Calculations on a (0 0 1)-oriented K2NiF4-type dibarium stannate surface (6.6 Å thick film) with RPBE yield an ionization potential of 2.90 eV.

Calculations on Si substituting for B ($\mathrm{Si_{B}}$) in a sheet of BSb (boron antimonide) (1/16 substitution) with HSE06 hybrid DFT yield a net spin moment of the cell of 1 μB and a largest spin moment on one atom of 0.139 μB.

Calculations on S substituting for N ($\mathrm{S_{N}}$) (site 4 of 4) in ScAl$_5$N$_6$ in R3, no. 146 (1/12 substitution) with HSE03 yield a calculated widest gap near the Fermi level of 4.360 eV, a calculated gap between filled and empty levels of 0.000 eV, a net spin moment of the cell of 1 μB and a largest spin moment on one atom of 0.210 μB.

Calculations on a neutral Nb vacancy in B-Nb2O5 in C2/c (28-atom cell, O-rich) with DFT (PBE) (remark: doubtful) yield a formation energy of 7.32 eV.

Calculations on a (1 0 0)-oriented Sr$_2$HfSnO$_6$ surface in I4/m, no. 87 (5.6 Å thick film) with r2SCAN+D3(BJ) yield a surface energy of 1.42 J/m2.

Calculations on a (010) film of SrCl2 (about 13 Å thick, with I for the outermost Cl) with DFT (PBEsol) yield a mean distance to the nearest neighbour of 2.907 Å, a height between the outermost atoms of 12.87 Å and a distance from a replaced site to the nearest atom of the rest of the film of 3.150 Å.

Calculations on Sn substituting for Sb ($\mathrm{Sn_{Sb}}$) in marcasite-type ruthenium diantimonide (doped with 12.5% tin) with DFT (PBE) yield a lattice constant a of 6.079 Å, a lattice constant b of 6.716 Å, a lattice constant c of 3.219 Å, a mean distance from the doped site to its 6 nearest neighbours of 2.918 Å and a change in volume per atom of 0.459 %.

With DFT-LDA, we obtain for a (11$\bar{2}$0)-oriented ordered Sn$_{0.25}$Si$_{0.25}$Ge$_{0.5}$ surface in P3m1, no. 156 (H-terminated 6.1 Å slab) a surface energy relative to the bulk and H2 molecules of 0.250 J/m².

Calculations on Si6Ge5Sn in P3m1 with DFT (PBEsol) yield a lattice constant a of 3.974 Å and a lattice constant c of 19.49 Å.

Calculations on Fe substituting for Cu ($\mathrm{Fe_{Cu}}$) in AgCuAl$_6$ in P4/mmm, no. 123 (1/4 substitution) with SevenNet-0 (machine-learned potential) yield a substitution energy of -0.73 eV.

With DFT (PBEsol), we obtain for Pd (palladium) in Fm$\bar{3}$m, no. 225 a Drude plasma energy (mean over directions) of 7.485 eV and a resistivity times mean free path, ρλ (mean over directions) of 4.071 10⁻¹⁶ Ω m². When Pd (Fm-3m) is measured, the plasma energy is 5.46 eV (Drude fit by eye to infrared optical constants).

Calculations on ordered AlAs$_{0.5}$Sb$_{0.5}$ in R3m, no. 160 with MACE-MPA-0 (machine-learned potential) yield a formation energy of -0.29 eV/atom.

Calculations on ordered Hf$_{0.5}$Zr$_{0.5}$S$_2$ in C2/m, no. 12 with HSE06@PBE yield a calculated smallest direct gap of 1.914 eV.

Calculations on MgIn$_2$TiN$_4$ in P$\bar{6}$m2, no. 187 with PET-OMAD-S (machine-learned potential) yield a shear modulus (Hill average) of 50.28 GPa, a Young's modulus (Hill average) of 136.0 GPa, an elastic constant C11 of 231.0 GPa, an elastic constant C12 of 179.3 GPa, an elastic constant C13 of 94.55 GPa and an elastic constant C33 of 207.8 GPa.

Calculations on Al$_5$InP$_6$ in Cm, no. 8 with PET-OMAD-S+D3(BJ) (machine-learned potential) yield a lowest optical phonon at the zone centre (negative if imaginary) of 72.23 cm⁻¹.

With vdW-DF-cx, we obtain for a (11$\bar{2}$0)-oriented SnGeSi surface in P3m1, no. 156 (H-terminated 6.2 Å slab) an electron affinity of 3.21 eV.

With r2SCAN meta-GGA, we obtain for a (10$\bar{1}$0)-oriented ZrTi$_2$N$_3$ surface in P$\bar{3}$m1, no. 164 (5.3 Å thick film) a work function of 4.09 eV.

With RPBE, we obtain for VNbO$_4$ in P$\bar{4}$2$_1$m, no. 113 a density of states within about 0.4 eV of the Fermi level of 0.339 states/eV per atom, a spin polarisation near the Fermi level of 88.65 % and a largest spin moment on one atom of 1.624 μB.

With DFT-LDA, we obtain for a sheet of In$_2$PBr in Pmn2$_1$, no. 31 (thickness 1 layer) an electron affinity of 5.56 eV.

With PBE+D3(BJ), we obtain for a sheet of BeCl2 in P-3m1 (1 layer) a cleavage energy of 0.22 J/m2.

Calculations on V$_6$HgGe in Pm$\bar{3}$, no. 200 with DFT (PBEsol) (remark: doubtful) yield a density of states within about 0.4 eV of the Fermi level of 1.383 states/eV per atom.

With DFT-LDA, we obtain for neutral interstitial Cu ($\mathrm{Cu_{i}}$) in NaInO$_2$ (sodium indate) in R$\bar{3}$m, no. 166 (pure-element reservoirs, 28-atom supercell) (remark: doubtful: it includes the strain energy of another functional's geometry) a formation energy of 3.53 eV.

Calculations on NiPt$_3$O$_8$ in P$\bar{3}$m1, no. 164 with rev-vdW-DF2 yield a volume of 11.3 Å³/atom.

Calculations on a (1 1 0)-oriented SrCaPBr surface in P4/mmm, no. 123 (6.1 Å thick film) with SevenNet-l3i5 (machine-learned potential) yield a surface energy of 0.28 J/m2.

With DFT (PBEsol), we obtain for NaAgCl$_2$ in P3m1, no. 156 a lattice constant a of 3.948 Å and a lattice constant c of 18.71 Å.

Calculations on Pt$_3$PdBi$_3$Sb$_5$ in P1, no. 1 with revTPSS yield a density of states within about 0.4 eV of the Fermi level of 0.334 states/eV per atom.

With DFT (PBEsol), we obtain for β-tin(II) fluoride a volume of 17.1 Å³/atom. In the lab, it shows a volume of 18.11 Å³/atom (diffraction).

Calculations on the (11-20) surface of Sn3Si in P3m1 (6.6 Å film, hydrogen-capped) with DFT (PBEsol) yield a distance between the film's outermost nuclei other than H of 4.556 Å and a shortest distance between two atoms other than H of 2.586 Å.

With r2SCAN meta-GGA, we obtain for the (010) surface of CrTaN2 in Cm (6.2 Å film) (remark: not the ground state) a density of states within about 0.2 eV of the Fermi level of 0.475 states/eV per atom, a spin polarisation near the Fermi level of 1.44 % and a largest spin moment on one atom of 2.086 μB.

With rev-vdW-DF2, we obtain for L10 PdAu an energy of mixing from Pd and Au in the Fm-3m structure of -79.43 meV/atom.

Calculations on ordered Al$_{0.5}$In$_{1.5}$SbBi in Fmm2, no. 42 with PBE+D3(BJ) yield a volume of 27.6 Å³/atom.

With DFT (PBEsol), we obtain for a neutral Mo vacancy defect ($\mathrm{v_{Mo}}$) in MoRu$_7$ in Cmm2, no. 35 (supercell size: 32 atoms) a density of states within about 0.4 eV of the Fermi level of 0.886 states/eV per atom.